Computed values

Within r²SCAN, NiAuAl2 (space group R3m) is found to have a mean atomic volume of 14.8 Å³ per atom.
BaZrO3 (space group R-3c) was studied in TM, where its mean atomic volume equals 14.9 Å³ per atom. As measured, BaZrO3 (Pm-3m) has a volume of 14.73 Å³/atom (diffraction).
Within HSE, MoSi2-type Au2Al (biaxially strained by +3% in the (110) plane, cell otherwise fixed) is found to have an electronic DOS in a window of about ±0.2 eV centered on the Fermi energy of 0.209 states/eV per atom, a mean Fermi speed of 13.17 10⁵ m/s, a strain-induced change in total energy of 25.44 meV/atom and an avg. in-plane stress (+ = tension) of 7.532 GPa.
cobalt monosilicide (CoSi) (space group Pnma) was studied in SevenNet-l3i5 (machine-learned potential) (remark: without LO-TO splitting), where its ω_max(Γ) equals 418 cm-1. In the lab, CoSi (B20 cubic, P213) shows a highest zone-centre phonon of 423.4 cm⁻¹ (single crystal, 40 K, inelastic neutron scattering).
Within PET-OMat-S (machine-learned potential), Os3As2 (space group P-3m1) (strained +1.5% in shear between [0001] and [11-20]) is found to have a frequency of the lowest Γ-point optical mode (negative values denote imaginary frequencies) of 74.90 cm-1.
Within PET-MAD-S 1.6 (machine-learned potential), Cs2PbCl4Br2 (space group I4/mmm) is found to have a ΔEf of -1.57 eV per atom.
Within HSE, CsLaTe2 (space group R3m) (under uniaxial strain of +1.2% in the [11-20] direction) is found to have a mean atomic volume of 44.0 Å³ per atom.
Within r²SCAN, Zn2Ag2Al (space group I4/mmm) is found to have a crystal density of 7.833 g/cc, a nearest-neighbor distance averaged over all atoms of 2.780 Å, an a-axis length of 2.817 Å, a lattice constant c of 19.96 Å and an average distance from the Zn site to its 13 nearest neighbors of 2.875 Å.
Within r²SCAN, In3AlBi4 (space group R3m) is found to have a mean atomic volume of 36.9 Å³ per atom.
ordered W0.5Mo0.5Al (space group Pmmm) was studied in DFT-LDA, where its frequency of the lowest Γ-point optical mode (negative values denote imaginary frequencies) equals -113.3 cm-1.
V3Mo3Al2C4 (space group P-3m1) was studied in HISS, where its mean atomic volume equals 11.3 Å³ per atom.
Within GGA-PBEsol, Li2MgHgSb2 (space group P-4m2) is found to have a frequency of the lowest Γ-point optical mode (negative values denote imaginary frequencies) of 40.18 cm-1.
Within GGA-PBEsol, NiCo4Pd (space group P2/m) is found to have a frequency of the lowest Γ-point optical mode (negative values denote imaginary frequencies) of 104.4 cm-1.
Sr2IrRhN2 (space group Pmmm) was studied in GGA-PBEsol, where its Debye temperature derived from elastic moduli equals 338.4 K.
ScGaAl2N4 (space group P-42m) (under uniaxial strain of -4.5% in the [001] direction) was studied in WC, where its mean atomic volume equals 11.6 Å³ per atom.
Pt6Zn2N (space group P4/mmm) was studied in SevenNet-0 (machine-learned potential) (remark: doubtful: it relaxed to a cell whose proportions differ from the given one's by over 8%), where its bulk modulus B0 equals 280 GPa.